* B1 hafnium carbide: optB88-vdW K<sub>0</sub> 243 GPa [measured: bulk modulus 242 GPa (room-temperature experiment of Brown et al. 1966)]
* TlAlPAs (P3m1, No. 156): MACE-MPA-0 (machine-learned potential) K<sub>0</sub> 64 GPa
* ordered Cd<sub>0.5</sub>Hg<sub>0.5</sub>S<sub>0.5</sub>Te<sub>0.5</sub> (P3m1, No. 156): Stillinger-Weber (force field) K<sub>0</sub> 51 GPa
* ZnCdSe2 (P3m1): GGA-PBEsol K<sub>0</sub> 56 GPa
* ZrN (zirconium nitride) (Fm-3m, No. 225), in the unit cell of NbN: GGA-PBEsol K<sub>0</sub> 436 GPa [measured: unstrained ZrN (cubic rocksalt, Fm-3m): bulk modulus 249 GPa]
* W4Ti (R-3m): EAM (force field) K<sub>0</sub> 239 GPa
* intermetallic PdAuSn<sub>8</sub> (C222, No. 21): PET-MAD-S 1.6 (machine-learned potential) K<sub>0</sub> 54 GPa
* ScAsO<sub>4</sub> (scandium arsenate) (I-4, No. 82): r²SCAN K<sub>0</sub> 9 GPa